DFT results

| Formula | Symmetry | System | Theory | Remark | Result | lab value |
|---|---|---|---|---|---|---|
| cadmium manganese telluride CdMnTe2 | P3m1, #156 | - | SevenNet-0 (machine-learned potential) | not the ground state | incompressibility 35 GPa | Cd0.5Mn0.5Te (alloy, zincblende, F-43m): bulk modulus 40 GPa (ultrasonic) |
| P | - | two-dimensional structure | GGA-PBEsol | - | ionization potential 4.93 eV | - |
| VOCl | - | two-dimensional structure | rSCAN | - | work function Φ 5.64 eV | - |
| rutile SnO2 | P42/mnm | - | GGA-PBEsol | - | incompressibility 191 GPa | bulk modulus 212.31 GPa (rutile, 298 K, adiabatic, Hill average from single-crystal constants, ultrasonic pulse) |
| ZnSiPBi | R3m, #160 | - | AM05 | doubtful: the k-mesh, or the interpolation on it, may be too coarse | DOS at the Fermi level 0.655 states/eV per atom; average Fermi velocity 5.735 10⁵ m/s | - |
| titanium zirconium carbide Ti2ZrC3 | P-3m1, #164 | - | GGA-PBE | - | density 5.542 g/cm3; average nearest-neighbor distance ⟨dNN⟩ 2.218 Å; lattice parameter a 3.164 Å; c-axis length 7.708 Å; average distance from the Ti site to its 6 nearest neighbors 2.202 Å | - |
| bismuth ruthenium iron oxide Bi2RuFeO6 | R3, #146 | +1% biaxial strain in the (0001) plane | GGA-PBEsol | - | magnetic moment per atom 0.39 μB per atom | - |
| yttrium gallium aluminum nitride YGa2AlN4 | Pm, #6 | - | r2SCAN+rVV10 | - | CBM effective mass 0.22 m₀ | - |
| rock-salt ZrN | Fm-3m, #225 | - | GGA-PBEsol | - | mean atomic volume 11.8 Å³/atom | volume 11.99 Å³/atom (diffraction) |
| CdHgS2 | P3m1 | -0.75% biaxial strain in the (0001) plane | Stillinger-Weber (force field) | - | wavenumber of the lowest-lying optical phonon at the Brillouin zone centre (negative if imaginary) 74.58 cm-1 | - |
| niobium tungsten sulfide NbWS4 | P-6m2, #187 | - | PBE+D3(BJ) | - | DOS near EF (about ±0.2 eV) 0.422 states/eV per atom | - |
| PtCoSi | F-43m | - | PET-OMat-S (machine-learned potential) | - | heat of formation -0.54 eV per atom | - |
| ordered Mg0.5Zn0.5S0.625Se0.375 | R3m, #160 | -3% biaxial strain in the (0001) plane, other dimensions held | GGA-PBEsol | - | CBM effective mass 0.19 m₀ | - |
| ordered Hf0.5Zr0.5O2 | I4_1/amd, #141 | - | GGA-PBE | - | mean atomic volume 11.1 Å³/atom | - |
| FePb2 | Pnnm | on the lattice of FeSb2 | GGA-PBE | - | magnetic moment per atom 0.49 μB per atom | - |
| strontium scandium titanium oxide SrSc2TiO6 | Imm2, #44 | - | rigid-ion Morse (force field) | - | mean atomic volume 12.5 Å³/atom | - |
| cubic SrTiO3 | Pm-3m, #221 | -1.5% biaxial strain in the (001) plane | LDA | - | calculated energy band gap 1.66 eV | unstrained SrTiO3 (cubic perovskite, Pm-3m): band gap 3.3 eV (indirect, approximate) |
| intermetallic Pt2ZnSn | F-43m, #216 | at 16 GPa | GGA-PBEsol | - | DOS near EF (about ±0.2 eV) 0.419 states/eV per atom; average Fermi velocity 7.995 10⁵ m/s | - |
| intermetallic TiCuAl2 | R3m, #160 | - | EAM (force field) | - | incompressibility 83 GPa | - |
| indium aluminum oxide InAlO3 | R3c, #161 | -1% biaxial strain in the (0001) plane | PET-OMat-S (machine-learned potential) | - | strain energy 2.843 meV/atom; ⟨σ∥⟩ (tension positive) -4.397 GPa | - |
| hafnium tungsten nitride HfWN2 | P-6m2, #187 | - | GGA-PBE | - | DOS near EF (about ±0.2 eV) 0.165 states/eV per atom; average Fermi velocity 2.612 10⁵ m/s | - |
| BiSbTe3 | P2/m | +3% uniaxial strain along [010] | PBE+D3 | doubtful | strain energy 4.847 meV/atom | - |
| ordered Al0.5In0.5As0.5Sb0.5 | Pmm2, #25 | on the lattice of AlInPSb | GGA-PBE | - | wavenumber of the lowest-lying optical phonon at the Brillouin zone centre (negative if imaginary) 50.13 cm-1 | - |
| TiSn2SSe5 | P3m1, #156 | +1.5% uniaxial strain along [11-20] | PBE+D3(BJ) | - | strain energy 1.255 meV/atom; uniaxial stress σ (positive in tension) 1.289 GPa | - |
| hafnium vanadium tantalum silicide Hf4VTa5Si6 | P3, #143 | - | PET-OMAD-S (machine-learned potential) | - | heat of formation -0.69 eV per atom | - |
| intermetallic PdAuSn8 | C222, #21 | -1.6% biaxial strain in the (010) plane | GGA-PBEsol | doubtful | strain energy 3.995 meV/atom | - |
| Ti3VO8 | P-4m2 | - | GGA-PBE | doubtful | DOS near EF (about ±0.4 eV) 0.243 states/eV per atom; degree of spin polarisation around EF 87.71 % | - |
| WMo2ReS8 | Pmm2 | +2% uniaxial strain along [100] | r2SCAN+D3(BJ) | - | DOS near EF (about ±0.4 eV) 0.245 states/eV per atom; strain energy 3.055 meV/atom; uniaxial stress σ (positive in tension) 2.622 GPa | - |
| Cs3CoF6 | Fm-3m | - | HSEsol | not the ground state | magnetic moment per atom 0.40 μB per atom | - |
| β-Cu2As2O7 | - | - | GGA-PBE | - | average distance from the Cu site to its 6 nearest neighbors 2.267 Å | - |
| Cd2BiAsS6 | P-31m, #162 | P-31m order with 33% unlike pairs | LDA | doubtful | DOS near EF (about ±0.4 eV) 0.391 states/eV per atom | - |
| potassium lanthanum aluminum germanide KLaAl2Ge2 | Pmm2, #25 | - | GGA-PBE | - | density 4.089 g/cm3; average nearest-neighbor distance ⟨dNN⟩ 2.778 Å; lattice parameter a 4.327 Å; lattice parameter b 4.722 Å; c-axis length 7.498 Å; average distance from the K site to its 12 nearest neighbors 3.453 Å | - |